Computed values

We ran optB88-vdW on SSeTi [P3m1] and found that its density of states within about 0.2 eV of the Fermi energy is 0.244 states/eV per atom and its avg. Fermi velocity v_F is 3.572 10⁵ m/s.
We ran PBEsol on HfO₆SiZn₂ [R3] (under 4 GPa pressure) (remark: doubtful) and found that its m_h* (harmonic average over directions) is 2.908 m₀.
We ran PBEsol on CuO₆V₂ [P1̄] and found that its maximum spin magnetic moment on a single atom is 0.557 Bohr magnetons. Experimentally, it has an ordered moment of 0.7 μB (triclinic, for Cu, 0 K, powder neutron diffraction with NMR extrapolation).
We ran r2SCAN+rVV10 on Nb₂O₅ [Pmmn] ((010) biaxial strain, ε_∥ = +2.25%, ε_⊥ = 0) and found that its m_h* (harmonic average over directions) is 2.196 m₀.
When K₂NbO₆Sb [P4/mmm] ((001) in-plane biaxial strain of -2.4%) is calculated with HSE06@PBE, the theoretical bandgap is 2.70 eV.
When CN₂Ta₆ [P312] is calculated with PBE (remark: doubtful: it includes the strain energy of another functional's geometry), the enthalpy of formation is -0.83 eV atom⁻¹.
We ran PBEsol on CrNaP₂S₇ [C2] (remark: doubtful: it includes the strain energy of another functional's geometry) and found that its enthalpy of formation is -0.50 eV atom⁻¹.
We ran PBE on Zn3Ga2O6 [R3m] (-1% biaxial strain in the (0001) plane) and found that its unit-cell parameter a is 3.207 Å, its cell parameter along the c axis is 42.43 Å, its calculated density is 5.689 g/cm3, its mean NN distance is 1.971 Å, its shortest Ga–neighbor distance in the first coordination shell is 1.851 Å and its longest Ga bond length in the first coordination shell is 2.092 Å.